Eu3 Ge2 (P4/mbm, No. 127) by DFT (PBE) => mean atomic volume 28.4 Å3/atom
C2 N1 Ta3 (R-3m, No. 166) by DFT (PBE) => mean atomic volume 11.0 Å3/atom
Np1 Pt2 Si2 (I4/mmm, No. 139) by r2SCAN meta-GGA => mean atomic volume 17.9 Å3/atom
In1 Rb1 S2 (I-42d, No. 122) by r2SCAN meta-GGA => mean atomic volume 30.5 Å3/atom; vs experiment: In1 Rb1 S2 (C2/c): volume = 29.33 Å³/atom (diffraction)
Hf3 Ni4 Sb4 (Amm2, No. 38) by r2SCAN+rVV10 => mean atomic volume 19.5 Å3/atom
H3 K1 Mn1 (P6_3/mmc, No. 194) by HSE06 hybrid DFT => mean atomic volume 15.5 Å3/atom
Al1 F6 Sc1 (Fm-3m, No. 225) by r2SCAN meta-GGA => mean atomic volume 13.9 Å3/atom
Cs2CuCrCl6 (Fm-3m) by r2SCAN+U => mean atomic volume 24.8 Å3/atom
Ta3WO6 (P-1) by r2SCAN meta-GGA => mean atomic volume 13.1 Å3/atom
Al5 Cr3 Hf4 (P-6m2, No. 187) by r2SCAN meta-GGA => mean atomic volume 16.7 Å3/atom
Ni2 Te1 (P4/nmm, No. 129) by r2SCAN+rVV10 => mean atomic volume 14.5 Å3/atom
Ba2Ce2O5 (Ima2) by r2SCAN meta-GGA => mean atomic volume 20.0 Å3/atom
NO3Cl (Pc) by rev-vdW-DF2 => mean atomic volume 17.8 Å3/atom
Rb2KVF6 (P21/c) by r2SCAN+U => mean atomic volume 17.4 Å3/atom; vs experiment: Rb2KVF6 (Fm-3m): volume = 17.36 Å³/atom (diffraction)
P1 Zr3 (Cmcm, No. 63) by r2SCAN meta-GGA => mean atomic volume 20.0 Å3/atom
Fe7 O10 (C2/m, No. 12) by r2SCAN+U => mean atomic volume 11.1 Å3/atom
Ce2 Cl3 N1 (Ibam, No. 72) by r2SCAN meta-GGA => mean atomic volume 24.0 Å3/atom; vs experiment: volume = 23.98 Å³/atom (293 K, diffraction)
Rh3 Ru4 Sc9 (Pm-3m, No. 221) by r2SCAN meta-GGA => mean atomic volume 17.1 Å3/atom
C1 Ge3 Re2 Ta3 (P6_3/mcm, No. 193) by r2SCAN meta-GGA => mean atomic volume 14.3 Å3/atom
tetragonal Rb2TeI6 (P4/mnc) by r2SCAN+rVV10 => mean atomic volume 42.6 Å3/atom
Ce1 Ir4 La1 P4 (P4mm, No. 99) by r2SCAN meta-GGA => mean atomic volume 16.8 Å3/atom
KTl3(CO3)Cl2 (Pm) by r2SCAN+rVV10 => mean atomic volume 21.9 Å3/atom
BaCo2P4 (I4/mmm), no spin by r2SCAN meta-GGA => mean atomic volume 17.1 Å3/atom
MgMnS2 (Pnnm) by r2SCAN+rVV10 => mean atomic volume 17.3 Å3/atom